First-principles data

With HSE06, we obtain for tetragonal MgHfN2 (I41/amd) a volume of 11.2 Å³ per atom.

With HSE06, we obtain for cubic AgNbO3 (silver niobate) (Pm-3m) a volume of 12.3 Å³ per atom. When AgNbO3 (Pbcm) is measured, the volume is 12.15 Å³/atom (292 K, diffraction).